Calculations on Zr₃VCN [Imm2] with r2SCAN (remark: without LO-TO splitting) yield a maximum zone-center phonon frequency (no LO-TO splitting) of 676 cm-1.

With HSE06+D3(BJ), we obtain for α-HgS (+1.6% biaxial strain in the (11-20) plane) (remark: without LO-TO splitting) a maximum zone-center phonon frequency (no LO-TO splitting) of 353 cm-1. Experimentally, unstrained HgS (P3121) has a highest zone-centre phonon of 342 cm⁻¹ (Raman and infrared spectroscopy).

With r2SCAN, we obtain for Be₂CdZn₂S₅ [R3m] (remark: without LO-TO splitting) a maximum zone-center phonon frequency (no LO-TO splitting) of 632 cm-1.

With r2SCAN, we obtain for Si₂C₃ [I4̄m2] (at 2.5 GPa) (remark: without LO-TO splitting) a maximum zone-center phonon frequency (no LO-TO splitting) of 1040 cm-1.

With PBEsol, we obtain for α-BeO (+1% uniaxial strain along [1-100]) (remark: without LO-TO splitting) a maximum zone-center phonon frequency (no LO-TO splitting) of 867 cm-1. Experiment gives unstrained BeO (bromellite, P63mc) a highest zone-centre phonon of 1097 cm⁻¹ (Raman).

Calculations on RhCuAl4 [R-3m] with PBEsol (remark: without LO-TO splitting) yield a maximum zone-center phonon frequency (no LO-TO splitting) of 302 cm-1.

With PBEsol, we obtain for ZrCoZn [Cmcm] (-0.8% uniaxial strain along [001]) (remark: without LO-TO splitting) a maximum zone-center phonon frequency (no LO-TO splitting) of 261 cm-1.

Calculations on Ba₄CdTe₅ [I4/mmm] with PBEsol (remark: without LO-TO splitting) yield a maximum zone-center phonon frequency (no LO-TO splitting) of 157 cm-1.

With r2SCAN, we obtain for Lu₄SnC₂As [P6̄m2] (remark: without LO-TO splitting) a maximum zone-center phonon frequency (no LO-TO splitting) of 522 cm-1.

With AM05, we obtain for MoRu₃Al₂ [P4/mmm] (remark: without LO-TO splitting) a maximum zone-center phonon frequency (no LO-TO splitting) of 360 cm-1.

Calculations on Pd₄CuIn [P3m1] with SevenNet-0 (machine-learned potential) (remark: without LO-TO splitting) yield a maximum zone-center phonon frequency (no LO-TO splitting) of 204 cm-1.

With r2SCAN+D3(BJ), we obtain for VF₂Cl₂ [P2/c] (at 1.5 GPa) (remark: without LO-TO splitting) a maximum zone-center phonon frequency (no LO-TO splitting) of 627 cm-1.

With LDA, we obtain for Sn₄SSeTe₂ [R3̄m] (at 6 GPa) (remark: without LO-TO splitting) a maximum zone-center phonon frequency (no LO-TO splitting) of 218 cm-1.

Calculations on Al₄N₃P [P3m1] with PBEsol (remark: without LO-TO splitting) yield a maximum zone-center phonon frequency (no LO-TO splitting) of 745 cm-1.

With HSE06, we obtain for Zn₂Si [Fm3̄m] (-1% biaxial strain in the (001) plane) (remark: without LO-TO splitting) a maximum zone-center phonon frequency (no LO-TO splitting) of 238 cm-1.

With HSE06+D3, we obtain for CaMgAsCl [R3̄m] (remark: without LO-TO splitting) a maximum zone-center phonon frequency (no LO-TO splitting) of 304 cm-1.

Calculations on ZrSnO₄ [I4̄m2] with PBEsol (remark: without LO-TO splitting) yield a maximum zone-center phonon frequency (no LO-TO splitting) of 694 cm-1.

With HSE06+D3, we obtain for NOClF₄ [I4cm] (at 3 GPa) (remark: without LO-TO splitting) a maximum zone-center phonon frequency (no LO-TO splitting) of 2447 cm-1.

With SOGGA, we obtain for GaAlP2 [R-3m] (+2% biaxial strain in the (0001) plane) (remark: without LO-TO splitting) a maximum zone-center phonon frequency (no LO-TO splitting) of 458 cm-1.

With r2SCAN, we obtain for Hf₂W₃ [R3̄m] (on the lattice of Ti2W3) (remark: without LO-TO splitting) a maximum zone-center phonon frequency (no LO-TO splitting) of 210 cm-1.

Calculations on SrCaI₄ [P2/m] (+2% biaxial strain in the (100) plane) with HSE06+D3 (remark: without LO-TO splitting) yield a maximum zone-center phonon frequency (no LO-TO splitting) of 182 cm-1.

Calculations on MnFe₇ [Fm3̄m] with MEAM (force field) (remark: without LO-TO splitting) yield a maximum zone-center phonon frequency (no LO-TO splitting) of 252 cm-1.

Calculations on CdTl4P4S [R3m] with BEEF-vdW (remark: without LO-TO splitting) yield a maximum zone-center phonon frequency (no LO-TO splitting) of 285 cm-1.

With PBEsol, we obtain for Sr₂Cu [I4/mmm] (remark: without LO-TO splitting) a maximum zone-center phonon frequency (no LO-TO splitting) of 122 cm-1.

Calculations on LaPd₂SbAs [Cmcm] (on the lattice of LaMn2SbAs) with PET-OMat-S (machine-learned potential) (remark: doubtful: it relaxed to a cell whose proportions differ from the given one's by over 8%; without LO-TO splitting) yield a maximum zone-center phonon frequency (no LO-TO splitting) of 218 cm-1.

Calculations on Sn₅Ge₂Si₃ [R3m] (at 3 GPa) with PET-MAD-S 1.6 (machine-learned potential) (remark: without LO-TO splitting) yield a maximum zone-center phonon frequency (no LO-TO splitting) of 410 cm-1.

With rev-vdW-DF2, we obtain for AlB₂N₃ [Cm] (at 10 GPa) (remark: without LO-TO splitting) a maximum zone-center phonon frequency (no LO-TO splitting) of 1333 cm-1.

Calculations on VCrB₂ [Amm2] (at 2.5 GPa) with PET-MAD-S 1.6 (machine-learned potential) (remark: without LO-TO splitting) yield a maximum zone-center phonon frequency (no LO-TO splitting) of 796 cm-1.

Calculations on AuCu₄Ag [F4̄3m] (on the lattice of AuCu4In) with PBEsol (remark: without LO-TO splitting) yield a maximum zone-center phonon frequency (no LO-TO splitting) of 314 cm-1.

Calculations on antiperovskite Sc₃InN with HSE06 (remark: without LO-TO splitting) yield a maximum zone-center phonon frequency (no LO-TO splitting) of 478 cm-1.

With Hartree-Fock, we obtain for La₂Mn₂O₃Te₂ [I4/mmm] (remark: without LO-TO splitting) a maximum zone-center phonon frequency (no LO-TO splitting) of 474 cm-1.

With HSE06, we obtain for HfNiCuIn [F4̄3m] (-2% biaxial strain in the (001) plane) (remark: without LO-TO splitting) a maximum zone-center phonon frequency (no LO-TO splitting) of 187 cm-1.